Computed values

AuMgZnZr in No. 216; PBEsol+SOC; average volume per atom: 18 A^3/atom
r-BN in No. 160; r²SCAN+rVV10; average volume per atom: 9 A^3/atom; vs measured: BN (F-43m): volume = 5.91 Å³/atom (diffraction)
RhIn in P63/mmc; PBEsol; average volume per atom: 19 A^3/atom; vs measured: RhIn (Pm-3m): volume = 16.32 Å³/atom (diffraction)
BaSrCa2O2S2 in P3m1; r2SCAN; average volume per atom: 25 A^3/atom
Sb2Se2SnTe2 in No. 160; r²SCAN+rVV10; average volume per atom: 30 A^3/atom
Ag2AlCa2 in No. 71; r2SCAN; average volume per atom: 24 A^3/atom
CuGaO4Si in No. 74; mBEEF; average volume per atom: 10 A^3/atom
Ag2Cu in No. 69; EAM (force field) (remark: doubtful: the cells may differ in a second way, such as a distortion that only some of them made, so their differences needn't come from the stated change); average volume per atom: 16 A^3/atom
Ni2Si2Zr in No. 139, -1.2% equibiaxial strain in (001); LDA; average volume per atom: 13 A^3/atom; vs measured: unstrained Ni2Si2Zr (I4/mmm): volume = 13.61 Å³/atom (diffraction)
Al2CaCd2Se6 in No. 1; PBEsol; average volume per atom: 28 A^3/atom
Al2BGa3N6 in No. 156; LDA; average volume per atom: 10 A^3/atom
GaMg4Pd in No. 97; PBEsol; average volume per atom: 19 A^3/atom
Li2MgZn in Fm-3m; PET-OMAD-S (machine-learned potential); average volume per atom: 16 A^3/atom
As5B4In in No. 44; r2SCAN; average volume per atom: 16 A^3/atom
B7N5P2 in No. 119, P = 5 GPa; PBEsol; average volume per atom: 7 A^3/atom
AgPdSr in No. 187; optB88-vdW; average volume per atom: 25 A^3/atom